Benchmark for NbSeI (F-43m)

Volume
- experiment: 25.95 Å³/atom (diffraction)
- experiment: 26.11 Å³/atom (diffraction)
- calculated, rev-vdW-DF2: 26.25 Å³/atom
- calculated, PET-MAD-S 1.6 (machine-learned potential): 27.25 Å³/atom
- calculated, r²SCAN: 26.94 Å³/atom
- calculated, PBEsol: 25.36 Å³/atom
- calculated, optB86b-vdW: 26.22 Å³/atom

Lattice constant a
- experiment: 10.76 Å (diffraction)
- experiment: 10.782 Å (diffraction)
- experiment: 10.779 Å (single crystal, 300 K, synchrotron single-crystal XRD)
- calculated, r²SCAN: 10.89 Å